DFT results

Within r2SCAN meta-GGA, Mn2N4Si in #227 is found to have a magnetic moment of 0.00 μB per atom.

Within r2SCAN+U, Ni3O8V2 in #166 is found to have a mean atomic volume of 10.7 Å^3/atom. When Ni3O8V2 (Cmce) is measured, the volume is 10.65 Å³/atom (diffraction).

As2PSi3 in #10 was studied in r2SCAN meta-GGA, where its calculated direct band gap equals 1.79 eV.

Rb2TlScBr6 in Fm-3m was studied in HSE06 hybrid DFT, where its calculated energy band gap equals 3.85 eV.

MgN3Ti6 in #166 was studied in r2SCAN meta-GGA, where its calculated energy band gap equals 0.00 eV.

Within r2SCAN meta-GGA, H2N3Nb4Os in #187 is found to have a crystal density of 10.01 g cm⁻³, a ΔE vs. competing phases of 53 meV per atom, a cohesive energy Ec of 6.12 eV atom⁻¹ and a density of states at the Fermi energy of 0.10 per eV per atom.

Within r2SCAN meta-GGA, CGd2Ge2Re2 in #12 is found to have a mean atomic volume of 17.9 Å^3/atom.

Within r2SCAN meta-GGA, CaPtSn in #62 is found to have a formation enthalpy of -1.00 eV atom⁻¹.